DFT results

Crystal; Symmetry; System; experimental value; Theory; Result
strontium cobalt rhodium oxide (Sr3Co2RhO9); Cm, no. 8; -; -; r²SCAN+U; volume 11.9 Å^3/atom
potassium indium arsenide (K3InAs2); Ibam, no. 72; -; -; r²SCAN+rVV10; "rigidity modulus 10 GPa; tensile modulus 25 GPa"
manganese fluoride (MnF3); P21/c, no. 14; transition: Curie; -; r²SCAN+U fit to orders, Monte Carlo; Curie temperature from energy mapping 180 K
Pd3Tl intermetallic; Pm-3m, no. 221; -; -; r2SCAN; "theoretical density 13.12 g/cm^3; cohesive energy of the solid 3.81 eV/atom; D(EF) 0.86 per eV per atom"
CdI2-type HfSe2; -; -; -; r²SCAN+D4; volume 25.7 Å^3/atom
CrTiO3; P-1; -; -; r²SCAN+U; theoretical density 4.79 g/cm^3
RbBrF4; I4/mcm; -; -; r2SCAN; "theoretical density 3.41 g/cm^3; decomposition energy (negative if stable) -65 meV atom⁻¹; cohesive energy of the solid 2.67 eV/atom"
cesium ytterbium bromide (CsYbBr3); Pm-3m, no. 221; share: 40; -; HSE06 with 40% exact exchange; Eg (HSE06, α = 40%) 4.55 eV
yttrium protactinium bromide (YPaBr8); Cm, no. 8; -; -; r²SCAN+rVV10; volume 33.4 Å^3/atom
rubidium cadmium indium fluoride (RbCdInF6); Ima2, no. 46; -; -; r2SCAN; net magnetization 0.00 μB/atom
titanium tantalum vanadium boride (TiTaVB6); P6mm, no. 183; -; -; PBE; ΔHf -0.83 eV/atom
Pd3Zn4 intermetallic; R-3, no. 148; -; -; r2SCAN; ΔHf -0.51 eV/atom
scandium aluminum tin boride (Sc6AlSnB2); Fm-3m, no. 225; -; -; PBE; volume 20.1 Å^3/atom
CaAs2O6; P-31m, no. 162; -; -; PBE; ΔHf -1.74 eV/atom
CuNbBr5Cl; P1; -; -; r²SCAN+D4; theoretical density 4.32 g/cm^3
CoIBr; Cc, no. 9; -; -; r2SCAN; ΔHf -0.47 eV/atom
lithium palladium oxide (Li2Pd3O7); C2/m, no. 12; -; -; r2SCAN; optical dielectric constant calculated with r2SCAN 7.24
manganese thorium bromide (MnThBr6); R3, no. 146; -; -; r2SCAN; calculated band gap 3.30 eV
benitoite-type ZnKP3O9; -; -; -; r²SCAN0; "calculated smallest direct band-gap energy Eg,dir 8.19 eV; theoretical density 3.07 g/cm^3; decomposition energy (negative if stable) 11 meV atom⁻¹"
BeB2C2; Cc, no. 9; -; -; r2SCAN; "theoretical density 2.31 g/cm^3; cohesive energy of the solid 6.42 eV/atom"
calcium lutetium oxide (Ca2Lu2O5); R3m, no. 160; -; -; r2SCAN; "theoretical density 6.82 g/cm^3; decomposition energy (negative if stable) 167 meV atom⁻¹; cohesive energy of the solid 6.41 eV/atom"
Se2S; C2, no. 5; -; -; r²SCAN+rVV10; volume 26.1 Å^3/atom
CoFeO3; Pna21; -; -; r2SCAN; ΔHf -1.44 eV/atom
α-AlLi3H6; -; -; -; HSE06; calculated smallest direct band-gap energy Eg,dir 4.92 eV
HgSi2Cl6; R-3, no. 148; -; -; r²SCAN+D4; volume 27.2 Å^3/atom
lithium vanadium bromide (LiV2Br6); P312, no. 149; -; -; r²SCAN+U; "maximum local magnetic moment 2.59 μB; magnetization 0.27 T; ferromagnetic stabilization energy relative to the lowest competing magnetic order 7 meV per magnetic atom"
Mn2Ti2SiC3; P63/mmc, no. 194; -; -; r2SCAN; net magnetization 0.00 μB/atom
Zn2SiS4; Pmn21, no. 31; -; -; r²SCAN+rVV10; volume 20.3 Å^3/atom
LiOH·3H2O; P21/m, no. 11; -; -; r²SCAN+D4; volume 6.6 Å^3/atom
lithium manganese vanadium fluoride (LiMnVF6); P42nm, no. 102; -; -; r²SCAN+U; calculated smallest direct band-gap energy Eg,dir 1.90 eV
Tl2Hg3Te4; C2/c; -; optical gap = 0.9 eV (at an unstated temperature); PBE; calculated band gap 0.78 eV
bismuth sulfide (Bi2S3); R-3c, no. 167; -; Bi2S3 (Pnma): band gap = 1.3 eV (298 K); HSE06; calculated band gap 1.48 eV